{"compound": "TaCo₂", "space_group": "I4/mmm, No. 139", "method": "HSE06", "calculated band gap [eV]": 0.0}
{"compound": "KBiZr2O6", "space_group": "R3", "method": "DSH", "calculated band gap [eV]": 5.7}
{"compound": "Pb₂Bi₂Se₅", "space_group": "P3̄m1, No. 164", "system": "lattice parameters set to Pb₂Bi₂S₅ values", "method": "HSE06", "calculated band gap [eV]": 0.0}
{"compound": "Sr₂P₂O₅", "space_group": "Immm, No. 71", "method": "r2SCANh", "calculated band gap [eV]": 0.5}
{"compound": "Mn₁₄VCo", "space_group": "P4/mmm, No. 123", "method": "r²SCAN", "calculated band gap [eV]": 0.0}
{"compound": "CrSi₂", "space_group": "Fddd, No. 70", "system": "[010]–[100] shear strain: +2.25%", "method": "PBE0-1/3", "remark": "doubtful", "calculated band gap [eV]": 1.7, "observed": "unstrained CrSi2 (hexagonal): band gap = 0.35 eV (indirect, optical measurements)"}
{"compound": "SOF₂", "space_group": "P2₁/c, No. 14", "system": "external pressure of 1 GPa", "method": "HSE06+D3(BJ)", "calculated band gap [eV]": 6.7}
{"compound": "V5CoPb2", "space_group": "P-4m2", "method": "PBEsol", "calculated band gap [eV]": 0.0}
{"compound": "Be2SnGePAs3", "space_group": "P1", "method": "LDA", "calculated band gap [eV]": 0.6}
{"compound": "Pb₂SbTaO₆", "space_group": "R3̄, No. 148", "system": "external pressure of 6 GPa", "method": "LDA", "calculated band gap [eV]": 1.0}
{"compound": "LuCoGa₅", "space_group": "P4/mmm, No. 123", "system": "ε_[110] = -0.8%, uniaxial", "method": "r²SCAN", "calculated band gap [eV]": 0.0, "observed": "unstrained LuCoGa5 (P4/mmm): band gap = 0 eV (a metal, no gap)"}
{"compound": "CoGaAl₂", "space_group": "Cmcm, No. 63", "method": "HSE06", "calculated band gap [eV]": 0.0}
{"compound": "CsRbH2", "space_group": "P4/mmm", "system": "+2.4% biaxial strain in the (110) plane, other dimensions held", "method": "PBEsol+D3(BJ)", "calculated band gap [eV]": 2.4}
{"compound": "BaNiIrSi₂", "space_group": "I4̄m2, No. 119", "system": "lattice parameters set to BaPtIrSi₂ values", "method": "LDA", "calculated band gap [eV]": 0.0}
{"compound": "MgZnSc4Se8", "space_group": "F-43m", "method": "B3LYP", "calculated band gap [eV]": 1.9}
{"compound": "Sn₂Cd₄Se₃Te₃", "space_group": "Cm, No. 8", "method": "PBEsol", "calculated band gap [eV]": 0.6}